First-principles data

r2SCAN meta-GGA predicts that Zr5Si2Sb2 (Cmce) has a spin polarisation of the current, negative for the minority spin of 0.00 %, a lowest plasma frequency of any direction of 1.75 eV, a highest plasma frequency of any direction of 2.11 eV, a resistivity times mean free path of 36.2 10⁻¹⁶ Ω m², a resistivity times mean free path, along the best axis of 31.3 10⁻¹⁶ Ω m² and a resistivity times mean free path, along the worst axis of 48.8 10⁻¹⁶ Ω m².

DD-RSH-CAM with spin-orbit coupling gives PbSi3O8 (P3221) a calculated band gap of 6.3 eV.

r2SCAN meta-GGA predicts that tetragonal O4RuTa (I41md) has an energy of formation of -2.2 eV per atom.

r2SCAN+rVV10 predicts that cubic Hf3NZn (Pm-3m) has a volume of 17 Å³ per atom.

AMSET without the carriers' screening of phonons (r2SCAN's bands fitted to HSE06's, with spin-orbit coupling) gives MgZnS2 (P-4m2) a mobility of holes at 600 K by AMSET of 5 cm²/(V s), a peak power factor with holes at 600 K by AMSET of 13.1 μW/(cm K²), a Seebeck coefficient with 10¹⁹ holes per cm³ at 600 K by AMSET of 518 μV/K, a peak figure of merit with holes at 600 K for an assumed lattice of 0.50, a mobility of holes at 600 K by AMSET along the second-best axis of 5 cm²/(V s) and a rate at which polar phonons scatter holes in the pure crystal at 600 K of 270.0 per ps.

r2SCAN meta-GGA gives rhombohedral Co3Th(0001) surface (R-3m) a surface energy of 1.4 J/m².

PBEsol with the coupling to phonons, with spin-orbit coupling gives tetragonal Bi4La2Zn (P-4m2) a Sommerfeld coefficient γ, with spin-orbit coupling of 9.36 mJ/(mol K²).

r2SCAN+rVV10 gives BaZrF6 (Cmme) an energy of formation of -4.2 eV per atom.

r2SCAN+U gives monoclinic magnesium dititanate (C2/c) a volume of 11 Å³ per atom. As measured, MgTi2O5 (Cmcm) has a volume of 11.37 Å³/atom (diffraction).

r2SCAN+U+rVV10 predicts that V3MoO6 (R3) has a largest longitudinal piezoelectric strain coefficient of 1.59 pC/N, a largest longitudinal piezoelectric stress coefficient of 0.52 C/m², a largest transverse coefficient e31,f of a clamped film of 0.14 C/m², a hydrostatic piezoelectric coefficient of 1.8 pC/N, a least principal strain coefficient in a field along the polar axis of -1.1 pC/N and a largest piezoelectric shear coefficient of 2.6 pC/N.

PBEsol with the coupling to phonons gives hexagonal InPt2Y (P63/mmc) a Sommerfeld coefficient γ of 8.25 mJ/(mol K²).

G₀W₀@r2SCAN (with r2SCAN's spin-orbit coupling added) gives rhombohedral Pb2SSe (R-3m) a calculated least direct gap by G0W0 with spin-orbit coupling of 0.32 eV and a calculated excess of the least direct gap over the band gap by G0W0 with spin-orbit coupling of 0.00 eV.

r2SCAN meta-GGA predicts that orthorhombic BS3Tb (Pna21) has a volume of 19 Å³ per atom. When it is measured, the volume is 19.09 Å³/atom (298 K, diffraction).

r2SCANh gives rhombohedral BiLaO3 (R3c) (remark: without LO-TO splitting) a top optical phonon of 566 cm⁻¹.

r2SCAN meta-GGA predicts that tetragonal Ge10Y11(2 1 3) surface (I4/mmm) has a surface energy of 1.2 J/m².

r2SCAN meta-GGA gives monoclinic Nb2O13Se4 (Pc) a density of 4.27 g/cm³, an energy above competing phases of -21 meV/atom and a cohesive energy of 4.68 eV/atom.

r2SCAN meta-GGA predicts that rhombohedral Hf3MgN4 (R-3m) has a density of 11.25 g/cm³, an energy above competing phases of 53 meV/atom, a cohesive energy of 6.82 eV/atom and a states at Fermi level of 0.20 per eV per atom.

r2SCAN meta-GGA predicts that the (112) surface of LiLuF4 (I41/a) has a surface energy of 0.7 J/m².

r2SCAN meta-GGA gives Sc2OSe2 (Pnma) (temperature: 300) a lattice thermal conductivity in its best direction at 300 K by the Boltzmann equation in r2SCAN of 7.40 W/(m K), a mean lattice thermal conductivity with one isotope of each element at 300 K by the Boltzmann equation in r2SCAN of 4.55 W/(m K), a share of the heat-carrying phonons' scattering that is by four-phonon collisions at 300 K by the Boltzmann equation in r2SCAN of 6.3 %, a free path beyond which half of the heat is carried at 300 K by the Boltzmann equation in r2SCAN of 43.3 nm, a lattice thermal conductivity along a at 300 K by the Boltzmann equation in r2SCAN of 2.83 W/(m K) and a lattice thermal conductivity along b at 300 K by the Boltzmann equation in r2SCAN of 7.40 W/(m K).

HSE06 hybrid DFT gives orthorhombic GaLa3O6 (Cmc21) (temperature: 300) a lattice thermal conductivity along c at 300 K by the Boltzmann equation in HSE06 of 3.55 W/(m K).

r2SCAN meta-GGA predicts that tetragonal AgPm2(1 1 0) surface (P4/mmm) has a surface energy of 0.9 J/m².

DFT (PBEsol) gives tetragonal SSc5Se4 (I4/m) a shear modulus of 46 GPa and a Young's modulus of 118 GPa.

r2SCAN meta-GGA gives hexagonal B4DyIr6 (P6/mmm) a share of the positive part of the expansion at 300 K that modes with a negative Grüneisen parameter cancel, by r2SCAN of 0.00 % and a mean linear thermal expansion at 300 K in the full quasi-harmonic approximation by r2SCAN of 6.2 10⁻⁶/K.

r2SCAN+DMFT at 600 K with no U on the anions and a fixed double counting, paramagnetic, from the conductivity under 0.5 eV gives antiperovskite Fe3NRh a plasma energy of the conductivity under 0.5 eV by DMFT of 5.29 eV.

Boltzmann equation in the hybrid HSE06 gives tetragonal CrCuO6Te (P42nm) a share of the lattice thermal conductivity that is tunnelling between modes at 300 K by the Boltzmann equation in HSE06 of 1.09 % and a mean width of the phonons, as a share of their frequency, in HSE06 at 300 K of 0.7 %.

Meep, on r2SCAN predicts that Mg3Pd4Bi (R-3m) has a wire-grid extinction ratio at 193 nm of 12.8 dB and a wire-grid transmittance at 193 nm of 24 %.

HSE06 hybrid DFT gives LaYO2(O2) (P21/m) an energy of formation of -3.0 eV per atom.

rev-vdW-DF2 gives Mg2AsN3 (Cmc21) a volume of 12 Å³ per atom.

HSE06 hybrid DFT gives orthorhombic Ba2SrTe7Th (Imm2) a calculated band gap of 0.5 eV.

HSE06's form (at 33% exact exchange) with spin-orbit coupling, on the junction's k-mesh gives chalcopyrite copper aluminum selenide (donors: 5, acceptors: 5, bias: 0.3, share: 33) a calculated band gap of the junction's crystal, with spin-orbit coupling of 2.65 eV.

HSE06 hybrid DFT gives tetragonal Ca3SnTe4 (P4/mmm) a volume of 33 Å³ per atom.

r2SCAN+rVV10 predicts that 2H-carborundum has a density of 3.23 g/cm³, an energy above competing phases of -319 meV/atom and a cohesive energy of 6.58 eV/atom. In experiments on it, the density is 3.2 g/cm³ (2H wurtzite, single crystal, X-ray density, X-ray diffraction). In experiments on SiC (phase not stated), the cohesive energy is 1185 kJ/mol.